Simulation summary

rev-vdW-DF2 gives VNbCSn (space group #164) a density of states N(E) averaged over approximately EF ± 0.2 eV of 0.555 states/eV per atom.

r2SCAN meta-GGA gives CuAu2Mo (space group #99) a density of 14.86 g/cm3, an average distance from each atom to its closest neighbor of 2.703 Å, a lattice parameter a of 2.775 Å, a cell parameter along the c axis of 8.031 Å and an average Mo-site bond length (12 nearest neighbors) of 2.769 Å.

r2SCAN meta-GGA gives VTiGe (space group #139) (under uniaxial strain of +1% in the [100] direction) a wavenumber of the lowest-lying optical phonon at the Brillouin zone centre (negative if imaginary) of 132.8 cm-1.

SOGGA predicts that AuPdZr4 (space group #123) has a density of states N(E) averaged over approximately EF ± 0.2 eV of 0.531 states/eV per atom.

r2SCAN meta-GGA gives Ga4Ta3HfSb4 (space group #107) (remark: doubtful: two programs disagree under PBEsol) a cell parameter along the c axis of 16.85 Å.

r2SCAN meta-GGA gives Sr3BaS4 (space group #123) a V/N of 29.1 Å^3/atom.

DFT (PBEsol) gives Cd4ZnSe5 (space group #82) (remark: without LO-TO splitting) a highest-frequency Γ mode without LO–TO splitting of 205 cm-1.

MS2 predicts that TiHfS3Se (space group P3m1) has a calculated lowest direct band-gap energy E_dir of 0.498 eV.

HSE06 hybrid DFT predicts that AlW4Ge (space group #97) (remark: without LO-TO splitting) has a highest-frequency Γ mode without LO–TO splitting of 480 cm-1.

HSE06 hybrid DFT gives PbSiGe6 (space group #82) (remark: doubtful) a calculated electronic band gap of 0.21 eV.

LDA (VWN) predicts that Cu3Au2 (space group #166) has a density of states N(E) averaged over approximately EF ± 0.2 eV of 0.306 states/eV per atom.

PET-OMAD-S (machine-learned potential) predicts that zinc-blende cadmium selenide ((110)-plane biaxial strain: +2.4%) has a V/N of 28.8 Å^3/atom. Measurements on unstrained CdSe (P63mc) find a volume of 28.05 Å³/atom (diffraction).

r2SCAN meta-GGA gives InSr2NaI6 (space group #146) a V/N of 45.3 Å^3/atom.

DFT (PBEsol) gives HfAu4Al3 (space group P4/mmm) a C33 of 183.3 GPa, a C44 of 34.12 GPa, an isotropic Poisson ratio (VRH) of 0.403, a vL (polycrystal) of 3.773 km/s, a vt (polycrystal) of 1.520 km/s and a ΘD (elastic) of 200.5 K.

DFT (PBEsol) predicts that In2Ge2Te7 (space group #227) has a V/N of 31.0 Å^3/atom.

vdW-DF-C09 predicts that In5Al3 (space group #38) (remark: doubtful: the cell and its end members may not have kept one structure) has a mixing energy relative to Al and In in the P63/mmc structure of 136.5 meV per atom.

r2SCAN meta-GGA gives Sc2N (space group #186) a density of states N(E) averaged over approximately EF ± 0.2 eV of 0.706 states/eV per atom.

MACE-MPA-0 (machine-learned potential) predicts that Y4AsBiSb2 (space group #65) ((001)-plane biaxial strain: -1.2%) has a wavenumber of the lowest-lying optical phonon at the Brillouin zone centre (negative if imaginary) of 55.59 cm-1.

r2SCAN meta-GGA predicts that MgGeN2 (space group I-42d) (-2.4% biaxial strain in the (110) plane) has a strain component in the direction normal to (110) of 1.910 %.

HSE06 hybrid DFT gives Cr2SrC2 (space group #139) a calculated electronic band gap of 0.00 eV.

HSE06 hybrid DFT gives Al9WNbTi (space group #42) a V/N of 15.3 Å^3/atom.

DFT-LDA predicts that cubic antiperovskite Ca3SiO has a V/N of 19.4 Å^3/atom. In experiments on Ca3SiO (Pnma), the volume is 20.98 Å³/atom (diffraction).

DFT (PBEsol) gives PtCo4 (space group #71) a bulk modulus of 245 GPa.

r2SCAN meta-GGA gives Sn2CuIrMg4 (space group #187) a density of states N(E) averaged over approximately EF ± 0.2 eV of 0.239 states/eV per atom.

vdW-DF-cx gives AgAuZr2 (space group #25) (using the Zr2AuZn cell parameters) a calculated electronic band gap of 0.00 eV.

r2SCAN meta-GGA predicts that θ-alumina (space group #12) (under uniaxial strain of -0.5% in the [010] direction) (remark: without LO-TO splitting) has a highest-frequency Γ mode without LO–TO splitting of 845 cm-1. Experiment gives unstrained Al2O3 (corundum, R-3c) a highest zone-centre phonon of 751 cm⁻¹ (ceramic, Raman backscattering).

PBEsol on HSE06 bands+SOC gives silicon phosphide (SiP) (space group #166) ((0001)-plane biaxial strain: -2%) a directionally averaged electron mobility at 300 K of 295.1 cm2/V·s, an electron mobility μn (avg. in strained plane, T = 300 K) of 228.7 cm2/V·s and a μe at 300 K (⊥ strained plane) of 427.9 cm2/V·s.

r2SCAN-L gives GaV4GeC2 (space group #187) a density of states N(E) averaged over approximately EF ± 0.2 eV of 0.558 states/eV per atom.

r2SCAN+D3(BJ)-ATM predicts that TaScCa2O6 (space group #123) has a ΔEf of -3.37 eV atom⁻¹.

r2SCAN+D3(BJ) gives SrO4I2 (space group Ccce) a wavenumber of the lowest-lying optical phonon at the Brillouin zone centre (negative if imaginary) of 28.45 cm-1.

r2SCAN meta-GGA gives CoLa6O12 (space group #148) (remark: doubtful: the gap is so narrow that the bands may be inverted) a conduction-band effective mass of 3.98 m_0.

DFT (PBEsol) predicts that LiCsTeCl6 (space group #149) has a C33 of 17.98 GPa, a C44 of 6.10 GPa, an isotropic Poisson ratio (VRH) of 0.322, a vL (polycrystal) of 2.731 km/s, a vt (polycrystal) of 1.401 km/s and a ΘD (elastic) of 146.4 K.